1. (110) Rh$_{4}$NiIn$_{5}$ surface (P4/mmm), 8.8 Å film: r²SCAN calculated band-gap energy 0.00 eV
2. (100) ordered Mg$_{0.5}$Zn$_{0.5}$O surface (P$\bar{4}$m2), 14.6 Å film: HISS calculated band-gap energy 4.37 eV [expt.: Mg0.5Zn0.5O (alloy): band gap = 4.5 eV (film, metastable solid solution)]
3. Cr3CoTe8 (C2/m), sheet, 1 layer: HSE06 calculated band-gap energy 0.00 eV
4. Hf3N4 (R-3m), (11-20) surface, 6.8 Å film: HSE12 calculated band-gap energy 2.52 eV [expt.: bulk Hf3N4 (cubic Th3P4 type, I-43d): band gap = 1.8 eV (nearly direct; spectroscopy combined with theory, soft X-ray spectroscopy)]
5. (001) Y$_{6}$Ru$_{5}$Ag surface (Immm), 21.5 Å film: HSE06 calculated band-gap energy 0.00 eV
6. ScRuSi (P-62m): HSE06 calculated band-gap energy 0.00 eV [expt.: ScRuSi (Pnma): band gap = 0 eV (a metal, no gap)]
7. Ba3GeO (Pnma), (001) surface, 3.7 Å film: HSE06 calculated band-gap energy 0.20 eV [expt.: bulk Ba3GeO (orthorhombic inverse perovskite, Pnma): band gap = 0.58 eV (ceramic, 300 K, diffuse reflectance)]
8. (100) Cu$_{8}$Al surface (I4/mmm), 7.6 Å film: HSE06 calculated band-gap energy 0.00 eV
9. MnNi$_{2}$Zn (Fm$\bar{3}$m): PBEsol calculated band-gap energy 0.00 eV
10. CoIn2, (101) film, about 8 Å thick, with Fe for the outermost Co: vdW-DF2 calculated band-gap energy 0.00 eV
11. W$_{2}$AlInO$_{8}$ (P$\bar{3}$m1): HSE06 calculated band-gap energy 4.33 eV
12. tetragonal BaTiO3 (P4mm): optB88-vdW calculated band-gap energy 1.73 eV [expt.: band gap = 3.26 eV (tetragonal, 298 K)]